Simulation summary

With rev-vdW-DF2, we obtain for Mo3WS6Te2 [Imm2] (-1.5% isotropic strain within the (010) plane) (remark: doubtful: the gap is so narrow that the bands may be inverted) a hole mass (harmonic mean over directions) of 1.669 m_e.
Calculations on Cd5SSe2Te2 [R3m] with PET-OMat-S (machine-learned potential) yield a volume of 25.7 Å³/atom.
With LDA, we obtain for SnZrAs2I2 [P2/m] (+3% equibiaxial strain in (100), other strain components zero) a density of states within about 0.2 eV of the Fermi level of 0.617 states/eV per atom.
With optB88-vdW, we obtain for Ba3RhNbO7 [I4mm] (remark: doubtful) a density of states within about 0.4 eV of the Fermi level of 0.206 states/eV per atom.
Calculations on a 2D sheet of SnSe with PW91 yield an electron affinity of 3.45 eV.
With GW (G₀W₀@PBE), we obtain for K2GaBO4 [F-43m] a calculated band gap of 5.72 eV.
In the lab, unstrained InP (F-43m) shows a volume of 25.27 Å³/atom (diffraction). With PBEsol, we obtain for zinc-blende InP (-1% [110] uniaxial strain) a volume of 25.3 Å³/atom.
Calculations on Zn2Ta2O7 [Fd-3m] with MACE-MPA-0+D3(BJ) (machine-learned potential) yield a shear modulus (Hill average) of 73.44 GPa, a Young's modulus (Hill average) of 188.8 GPa, an elastic constant C11 of 268.9 GPa, an elastic constant C12 of 85.11 GPa, an elastic constant C44 of 63.18 GPa and a Poisson's ratio (Hill average) of 0.285.
Calculations on EuIn2Al2 [Imm2] with PET-OMat-S (machine-learned potential) yield a formation energy of -0.24 eV/atom.
Calculations on PbCP2H5I3 [Amm2] with r2SCAN yield a mean electron effective mass of 0.32 m_e.
With mBJ, we obtain for jadeite (NaAlSi2O6) [C2/c] (+1.5% biaxial strain in the (001) plane) a calculated smallest direct gap of 7.583 eV.
Calculations on ReZrS4 [P-6m2] with PBE+D3(BJ) (remark: doubtful) yield a net magnetic moment of 0.00 μB/atom.
With PET-OMat-S+D3(BJ) (machine-learned potential), we obtain for NbTaLi2O6 [R-3] a volume of 10.7 Å³/atom.
Calculations on zinc-blende ZnS with RPBE (remark: doubtful: it includes the strain energy of another functional's geometry) yield an energy relative to the P63mc (form 1) structure of -2.77 meV/atom.
With LDA, we obtain for LiPbGe [P63/mmc] a calculated band gap of 0.00 eV.
Calculations on AlSc3O6 [R3] with PBE (remark: doubtful: it includes the strain energy of another functional's geometry) yield a formation energy of -3.35 eV/atom.
Calculations on AlGa2NAs2 [P3m1] (+0.75% isotropic strain within the (0001) plane) with PET-OMAD-S (machine-learned potential) yield a volume of 18.8 Å³/atom.
With rev-vdW-DF2, we obtain for Mn2Sb2O5 [P-3m1] a largest spin moment on one atom of 4.394 μB.
Calculations on Re2S3Se [P3m1] with rev-vdW-DF2 yield a density of states within about 0.2 eV of the Fermi level of 0.828 states/eV per atom.
Calculations on HfSi5N8 [F-43m] with GFN1-xTB (tight binding) (remark: doubtful) yield a mean electron effective mass of 4.97 m_e.
With GFN1-xTB (tight binding), we obtain for GeSi3 [R3m] (+2.4% [0001] uniaxial strain) a calculated smallest direct gap of 0.909 eV.
With PBE, we obtain for Mg2HfGeO6 [R3] (remark: doubtful) a lowest optical phonon at the zone centre (negative if imaginary) of 147.1 cm⁻¹.
Calculations on Pt2GeNi [Pmn2_1] with r²SCAN+rVV10 yield a density of states within about 0.2 eV of the Fermi level of 0.698 states/eV per atom.
With TPSS, we obtain for AlScYN3 [Pm] a calculated band gap of 0.66 eV.
With PBE+D3(BJ), we obtain for VTiS4 [P-3m1] (-0.8% isotropic strain within the (0001) plane) a density of states within about 0.2 eV of the Fermi level of 0.433 states/eV per atom, a spin polarisation near the Fermi level of 6.38 %, a largest spin moment on one atom of 0.561 μB, an energy relative to the unstrained cell of 1.161 meV/atom and a mean in-plane stress, positive in tension of -1.216 GPa.
With r2SCAN, we obtain for Pt3IrSi4 [Cm] (-1.5% uniaxial strain along [001]) a density of states within about 0.4 eV of the Fermi level of 0.209 states/eV per atom, an energy relative to the unstrained cell of 2.576 meV/atom and a uniaxial stress, positive in tension of -3.717 GPa.
With r2SCAN, we obtain for Mn3Co3Sn2 [P4mm] (remark: not the ground state) a density of states within about 0.2 eV of the Fermi level of 0.731 states/eV per atom, a spin polarisation near the Fermi level of -46.26 % and a largest spin moment on one atom of 3.194 μB.
With PBEsol, we obtain for InAl4Sb5 [Cm] a mean distance from the Al site to its 4 nearest neighbours of 2.669 Å.
With LDA, we obtain for Ga3In2P5 [R3m] a formation energy of -0.31 eV/atom.
Calculations on Sn2NF4Cl [Pmmm] with LDA yield a formation energy of -1.25 eV/atom.
With PBEsol, we obtain for Ta2Zr [I4/mmm] (+1.5% [001] uniaxial strain) a density of states within about 0.2 eV of the Fermi level of 1.279 states/eV per atom, an energy relative to the unstrained cell of 1.822 meV/atom and a uniaxial stress, positive in tension of 1.932 GPa.
With optB86b-vdW, we obtain for NbBiPb2O6 [P4/mmm] (lattice parameters set to Ba2BiNbO6 values) a density of states within about 0.2 eV of the Fermi level of 0.171 states/eV per atom.